First-principles data

crystal; space group; case; theory; remark; result; measured
Cl4Zr; P2/c; -; PBE+D3(BJ); -; "density 2.809 g/cm3; lattice constant a 6.323 angstrom; cell parameter along the b axis 7.407 angstrom; c-axis lattice parameter 6.208 angstrom; conventional unit-cell parameter β 108.6 °; average distance from Zr to its 6 nearest neighbors 2.501 angstrom"; density 2.8 g/cm³ (monoclinic), a = 6.361, b = 7.407, c = 6.256 Å (X-ray diffraction, on the paper's own axes)
CuInSSe; R3m; tin at the indium position, 1 out of 7; PBE; -; substitution energy 0.97 eV; -
ZnCdSSe; I212121; -; PBE; -; "density 4.867 g/cm3; mean nearest-neighbour distance 2.455 angstrom; lattice constant a 5.840 angstrom; cell parameter along the b axis 5.851 angstrom; c-axis lattice parameter 11.53 angstrom; average distance from Cd to its 4 nearest neighbors 2.622 angstrom"; -
ordered Hf0.5Zr0.5NCl; R3m; neutral nitrogen vacancy (next to 1 Hf and 3 Zr), cell size N_atoms = 24; LDA; doubtful; "total magnetic moment per cell 0.001 μ_B; maximum local spin moment 0.000 μ_B"; -
CrTe; -; slab model of the (10-10) surface, thickness ≈ 10 Å, S substituted for the outermost Te; r²SCAN+rVV10; -; computed band gap 0.00 eV; -
WC-type NNb; -; (11-20) facet, 8.9 Å thick; PET-OMat-S (machine-learned potential); -; surface energy per unit area 2.73 J m-2; -
LaTaO4; I-4m2; -; r2SCAN; -; ΔEf -3.36 eV/atom; -
zincblende CdTe; F-43m; -; SevenNet-l3i5 (machine-learned potential); -; "polycrystalline P-wave velocity 3.054 km/s; transverse sound velocity vt of the polycrystalline aggregate 1.454 km/s; elastic-constant Debye temperature TD 147.0 K"; longitudinal speed of sound 3.08 km/s, transverse speed of sound 1.7 km/s (zincblende, 300 K), Debye temperature 163 K (sphalerite, 0 K)
ordered Cd0.5Zn0.5S; P3m1; (11-20) facet, 7.9 Å thick; HSE03; -; IP 6.67 eV; -
ZnCdAl4O8; F-43m; neutral Al vacancy, 28-atom cell; PBE; -; "mean radial shift ⟨Δr⟩ of the defect's first neighbours (negative if inward) 0.233 angstrom; largest host-atom relaxation distance 0.302 angstrom"; -
ordered In0.25Al0.75As; Cm; (0 1 0) facet, 10.2 Å thick; PBE; -; IP 5.12 eV; -
S; P3221; P substituting for S, 1 in 27; PBE; -; "total magnetic moment per cell 1 μ_B; maximum local spin moment 0.306 μ_B"; -
Br6IrTi; C2; free-standing 2D crystal, number of layers: 1; PBE+D3(BJ); -; "mean nearest-neighbour distance 2.518 angstrom; thickness excluding van der Waals radii 2.928 angstrom; lattice constant a 6.422 angstrom"; -
MoSTe; Cm; free-standing 2D crystal, number of layers: 1; rVV10; -; cleavage energy Ecl 0.43 J m-2; -
RhCo; C2/m; (001) surface, 7.9 Å film; r2SCAN; -; magnetization M 1.40 Bohr magnetons per atom; -
In3NAs2; P3m1; (11-20) surface, 4.0 Å film; r²SCAN+D3(BJ); -; IP 5.50 eV; -
C3Ge4Sn; P3m1; neutral tin vacancy, 32-atom cell, chemical potentials of the pure elements; AM05; doubtful: it includes the strain energy of another functional's geometry; formation enthalpy 3.62 eV; -
MoSi6W2; Immm; -; LAK; -; density of states within about 0.4 eV of the Fermi energy 0.090 states/eV per atom; -
tetragonal CsHF2; I4/mcm; K substituting for Cs, 1 in 8; PBE; -; substitution energy 0.12 eV; -
AsGa3In3Sb5; Cm; -; r2SCAN; -; cell volume per atom 30.8 Å3/atom; -
YAl2; Fd-3m; -; PBE; doubtful; density of states within about 0.4 eV of the Fermi energy 0.505 states/eV per atom; -
ordered AlAs0.5P0.5; P4/mmm; -; PBEsol; doubtful; density of states within about 0.4 eV of the Fermi energy 0.340 states/eV per atom; -
Co2Si2Zr; I4/mmm; (1 0 0) facet, 3.7 Å thick; PBEsol; -; surface energy per unit area 2.65 J m-2; -
NiAs-type BiPt; -; (11-20) facet, 8.7 Å thick; LDA; -; density of states within about 0.2 eV of the Fermi energy 0.542 states/eV per atom; -
ordered Ge0.75Si0.25O2; C2/m; -; rigid-ion Morse (force field); -; "modulus of rigidity (Hill average) 158.4 GPa; Hill-averaged Young's modulus 401.4 GPa"; -
vacancy-ordered double perovskite Br6K2Pt; Fm-3m; -; HSE06; -; "computed width of the largest electronic gap close to EF 1.875 eV; computed electronic gap between occupied and empty levels 1.875 eV"; -
zhangpeishanite (BaClF); -; (1 0 0) facet, 11.1 Å thick; HSE06@PBE; -; computed direct band gap 6.148 eV; -
PtRu2; Immm; (0 1 0) facet, 7.6 Å thick; r2SCAN; -; vacuum work function 4.98 eV; -
GeO8Ti3; P3m1; -; LDA; -; computed band gap 3.37 eV; -
ordered TlAl0.5In0.5Se2; I-42m; -; r2SCAN; -; "lattice constant a 8.173 angstrom; c-axis lattice parameter 6.657 angstrom; density 6.471 g/cm3; mean nearest-neighbour distance 2.673 angstrom; shortest interatomic distance 2.423 angstrom"; -
ClCs; -; slab model of the (001) surface, thickness: approx. 14 Å; optB88-vdW; -; IP 5.98 eV; -
Ni4HfZrSi4; Cmmm; -; MACE-MPA-0 (machine-learned potential); -; cell volume per atom 13.7 Å3/atom; -